| formula | space group | system | method | remark | result | experiment |
|---|---|---|---|---|---|---|
| Pt3TiO8 (platinum titanium oxide) | #166 | - | optB86b-vdW | - | net magnetic moment μ 0.00 μB per atom | - |
| scandium monosulfide (ScS) | #194 | spin-orbit: if heavy | DFT-r2SCAN | - | electrical resistivity of a square nanowire 8 nm wide at 300 K (r2SCAN, with any SOC correction) 27.3 μΩ cm | - |
| CsTa3O8 | R-3m | (01-12) surface | DFT-r2SCAN | perhaps lowered by a distortion | surface energy σ 1.12 J/m^2 | - |
| lanthanum diselenide (LaSe2) | #129 | - | r²SCAN, from the optical spectrum | - | free-carrier plasma energy 5.03 eV | - |
| Ca2AlVO6 (calcium aluminum vanadium oxide) | #14 | - | r²SCAN+rVV10 | - | average volume per atom 10.2 A^3/atom | - |
| Ta4BTe4 | #55 | - | DFT-r2SCAN | - | rms Fermi velocity 2.38 10⁵ m/s; ħω_p,a 0.86 eV; Drude plasma frequency for E ∥ b 0.93 eV; intraband plasma frequency for c-axis polarisation 2.46 eV; plasma energy ratio ħω_p(highest)/ħω_p(middle) from the r2SCAN meta-GGA 2.6 | - |
| Mg3TiNi2 intermetallic | #227 | - | DFT-r2SCAN | - | net magnetic moment μ 0.00 μB per atom | - |
| Zn4B6O12Se | #217 | - | DFT-HSE06 | - | average volume per atom 9.8 A^3/atom | volume 9.85 Å³/atom (140 K, diffraction) |
| Li3TaTe4 | P-43m | - | DFT-HSE06 | - | calculated minimum vertical gap between the valence and conduction bands 2.79 eV | - |
| La2SnS5 (lanthanum tin sulfide) | #55 | temperature: 300 | DFT-r2SCAN | - | largest eigenvalue of κ_lat (r2SCAN, phonon BTE, T = 300 K) 3.43 W/(m K); isotopically pure average lattice thermal conductivity at 300 K (r2SCAN, BTE) 2.20 W/(m K); r2SCAN BTE 4ph share of heat-carrying phonon scattering at T = 300 K 9.0 %; r2SCAN BTE mean free path Λ_50 at 50% thermal conductivity accumulation at 300 K 13.9 nm; phononic thermal conductivity κ_ph parallel to the crystallographic a axis at 300 K from the BTE at the r2SCAN level 1.76 W/(m K); BTE-calculated b-direction phonon thermal conductivity κ_ph at 300 K in r2SCAN 1.37 W/(m K) | - |
| double perovskite Tl2NiMnO6 | - | (112) slab | r²SCAN+U | - | surface energy σ 1.11 J/m^2 | - |
| PbLa2S4 (lead lanthanum sulfide) | #122 | - | r²SCAN+rVV10, without spin-orbit coupling, averaged at 300 K | - | avg. m_h* 1.44 m₀ | - |